Simulation summary

formula, space group, system, measured, method, result
CdZnGe4O10, #38, -2.4% biaxial strain in the (001) plane, -, DFT-PBEsol, lattice constant a 9.858 Å; lattice constant b 3.489 Å; lattice constant c 10.34 Å; density 5.869 g/cm³; mean distance to the nearest neighbour 1.877 Å; shortest distance from Zn to its first shell of neighbours 1.958 Å
La2TiCoO6, #225, at 16 GPa, -, DFT (r2SCAN), lattice constant a 7.582 Å; density 7.323 g/cm³; mean distance to the nearest neighbour 2.051 Å; shortest distance from Co to its first shell of neighbours 1.897 Å; longest distance from Co to its first shell of neighbours 1.897 Å; change in volume -8.954 %
ditantalum pentoxide (Ta2O5), #65, -1.5% uniaxial strain along [001], unstrained Ta2O5 (phase not stated): density = 8.2 g/cm³ (given as specific gravity), DFT-PBE, lattice constant a 3.866 Å; lattice constant b 13.12 Å; lattice constant c 3.819 Å; density 7.577 g/cm³; mean distance to the nearest neighbour 1.935 Å; shortest distance from O to its first shell of neighbours 1.910 Å
In3GaSe3S, P3m1, at 1 GPa, -, r²SCAN+D3(BJ), lattice constant a 3.885 Å; lattice constant c 16.31 Å; density 5.319 g/cm³; mean distance to the nearest neighbour 2.557 Å; shortest distance from Ga to its first shell of neighbours 2.496 Å; longest distance from Ga to its first shell of neighbours 2.600 Å
Hf2Co21C6, #225, -, -, DFT-PBE, lattice constant a 10.44 Å
α-cristobalite silicon(IV) oxide, -, -1.5% uniaxial strain along [001], "unstrained SiO2 (P43212): a = 4.969, c = 6.926 Å (powder, 303 K, diffraction); unstrained SiO2 (cristobalite, tetragonal, P41212): density = 2.3 g/cm³", DFT-PBE, lattice constant a 5.086 Å; lattice constant c 7.004 Å; density 2.203 g/cm³; mean distance to the nearest neighbour 1.625 Å; shortest distance from O to its first shell of neighbours 1.625 Å; longest distance from O to its first shell of neighbours 1.625 Å
rutile iridium(IV) oxide, -, -, "a = 4.49, c = 3.14 Å (rutile), density = 11.72 g/cm³ (tetragonal)", DFT-PBE, lattice constant a 4.524 Å; lattice constant c 3.177 Å; density 11.45 g/cm³; mean distance to the nearest neighbour 1.973 Å
4H-germanium, -, -, "a = 3.99, c = 13.107 Å (4-layer polytype, powder X-ray diffraction refinement); Ge (diamond cubic, Fd-3m): density = 5.36 g/cm³", DFT-PBE, lattice constant a 4.074 Å; lattice constant c 13.34 Å; density 5.034 g/cm³; mean distance to the nearest neighbour 2.492 Å
Cs2Au2Br3Cl3, Fmm2, -, -, DFT-PBE, lattice constant a 11.04 Å; lattice constant b 11.69 Å; lattice constant c 10.89 Å; density 4.754 g/cm³; mean distance to the nearest neighbour 2.720 Å
HInO2, #31, +1.5% uniaxial strain along [001], "HInO2 (Pmn21): a = 3.27, b = 4.56, c = 5.26 Å (diffraction, on the paper's own axes); unstrained HInO2 (Pmn21): density = 6.25 g/cm³ (X-ray density)", DFT-PBEsol, lattice constant a 3.282 Å; lattice constant b 4.529 Å; lattice constant c 5.374 Å; density 6.145 g/cm³; mean distance to the nearest neighbour 1.433 Å; shortest distance from O to its first shell of neighbours 1.083 Å
Hf3SSe5, P3m1, at 4 GPa, -, PBE+D3(BJ), lattice constant a 3.624 Å; lattice constant c 17.25 Å; density 8.147 g/cm³; mean distance to the nearest neighbour 2.611 Å; shortest distance from Se to its first shell of neighbours 2.635 Å; longest distance from Se to its first shell of neighbours 2.649 Å
ZnGeSn2N4, #82, -0.8% biaxial strain in the (001) plane, -, DFT-PBEsol, lattice constant a 4.918 Å; lattice constant c 9.226 Å; density 6.422 g/cm³; mean distance to the nearest neighbour 1.991 Å; shortest distance from Sn to its first shell of neighbours 2.109 Å; longest distance from Sn to its first shell of neighbours 2.308 Å
HfNi2Si2, #139, +1% uniaxial strain along [001], -, DFT-PBEsol, lattice constant a 3.696 Å; lattice constant c 9.700 Å; density 8.822 g/cm³; mean distance to the nearest neighbour 2.368 Å; shortest distance from Ni to its first shell of neighbours 2.246 Å; longest distance from Ni to its first shell of neighbours 2.246 Å
Sn2S3Se, P3m1, +1% biaxial strain in the (0001) plane, -, PBE+D3(BJ), lattice constant a 3.746 Å; lattice constant c 11.66 Å; density 4.834 g/cm³; mean distance to the nearest neighbour 2.622 Å; shortest distance from Sn to its first shell of neighbours 2.602 Å; longest distance from Sn to its first shell of neighbours 2.698 Å
Ga4TeSe2S, #156, -1.2% biaxial strain in the (0001) plane, -, PBE+D3(BJ), lattice constant a 3.767 Å; lattice constant c 16.02 Å; density 5.032 g/cm³; mean distance to the nearest neighbour 2.458 Å; shortest distance from S to its first shell of neighbours 2.397 Å; longest distance from S to its first shell of neighbours 2.397 Å
Co4InAlO7, P63/mmc, -, -, PBE+U, lattice constant a 3.307 Å; lattice constant c 32.74 Å